DFT results

* TlInS2-III: DFT (PBEsol) (remark: doubtful: the gap is so narrow that the bands may be crossed or inverted) theoretical smallest direct gap 1.131 eV [lab value: TlInS2 (monoclinic layered, C2/c): smallest direct gap 2.28 eV (300 K, optical measurements)]
* trigonal Ge2Sc2Se5 [P-3m1], two-dimensional (2D) nanosheet, layer number N = 1: rev-vdW-DF2 theoretical smallest direct gap 1.006 eV
* orthorhombic Li2PdO2 [Immm], (010) slab, slab thickness = 3.8 Å: HSE06@PBE theoretical smallest direct gap 3.178 eV
* orthorhombic Ga2AlSb3 [Imm2], (100) slab, slab thickness = 6.6 Å: HSE06@PBE theoretical smallest direct gap 1.082 eV
* SiO2, (0001)-cut slab, about 7 Å thick, with selenium in place of the outermost oxygen: DFT (PBE) theoretical smallest direct gap 2.314 eV
* Al5P2As3 [Cm], (010) surface, 4.0 Å film: HSE03 theoretical smallest direct gap 2.747 eV
* trigonal Si2CGe [P3m1], (11-20) slab, slab thickness = 7.0 Å: rev-vdW-DF2 theoretical smallest direct gap 0.456 eV
* trigonal Ga2SeS [P-3m1]: vdW-DF-C09 theoretical smallest direct gap 1.174 eV
* orthorhombic SnSi5 [Imm2], (010) slab, 17.8-Å-thick slab passivated with hydrogen: HSE06@PBE theoretical smallest direct gap 1.133 eV
* monoclinic ZnGeN2 [P21/c], (010) slab, slab thickness = 9.6 Å: HSE06@PBE theoretical smallest direct gap 2.905 eV [lab value: bulk ZnGeN2 (orthorhombic, Pna21): band gap 3.3 eV]
* wurtzite MgTe: DFT-LDA theoretical smallest direct gap 2.270 eV [lab value: band gap 3.49 eV (β, wurtzite, direct)]
* monoclinic BiSbS3 [Cm]: HSE06@PBE theoretical smallest direct gap 1.176 eV
* triclinic Zr3Se2S4 [P-1], two-dimensional (2D) nanosheet, 2 ML: vdW-DF-C09 theoretical smallest direct gap 1.275 eV
* rock-salt BaS, (110) slab, slab thickness = 11.2 Å: HSE06 hybrid DFT theoretical smallest direct gap 2.507 eV [lab value: bulk BaS (NaCl type, Fm-3m): smallest direct gap 3.94 eV (single crystal, 2 K, direct gap at X point)]
* monoclinic Li2GaAlO4 [C2/m], (010) slab, slab thickness = 4.3 Å: HSE06@PBE theoretical smallest direct gap 3.680 eV
* orthorhombic K2Se3 [Cmc21]: WC theoretical smallest direct gap 0.709 eV
* monoclinic NaLaCd4P4 [P2/m], (100) slab, slab thickness = 21.0 Å: HSE06@PBE theoretical smallest direct gap 1.546 eV
* orthorhombic MgCl2 [Pmma], two-dimensional (2D) nanosheet, 3 ML: DFT-LDA theoretical smallest direct gap 4.155 eV [lab value: bulk MgCl2 (R-3m): band gap 9.2 eV]
* LiP5 [Pna21], (100) surface, 10.5 Å film: DFT (PBE) theoretical smallest direct gap 0.730 eV
* rhombohedral MgSnN2 [R3m], (11-20) slab, slab thickness = 6.8 Å: HSE06 hybrid DFT theoretical smallest direct gap 1.381 eV [lab value: bulk MgSnN2 (alloy, Fm-3m): band gap 2.3 eV]
* orthorhombic YScInN3 [Imm2]: HSE06 hybrid DFT theoretical smallest direct gap 2.742 eV
* orthorhombic Cs3Rb3Cl3IBr2 [Cmm2], (100) slab, slab thickness = 8.7 Å: DFT (PBE) theoretical smallest direct gap 4.059 eV
* rhombohedral HfTiCo2Sb2 [R3m], (11-20) slab, slab thickness = 8.4 Å: HSE06 hybrid DFT theoretical smallest direct gap 0.759 eV
* theta-Al2O3, (100) slab, slab thickness = 11.6 Å: PBE+D4 theoretical smallest direct gap 4.461 eV [lab value: bulk Al2O3 (α, R-3c): band gap 8.7 eV (single crystal)]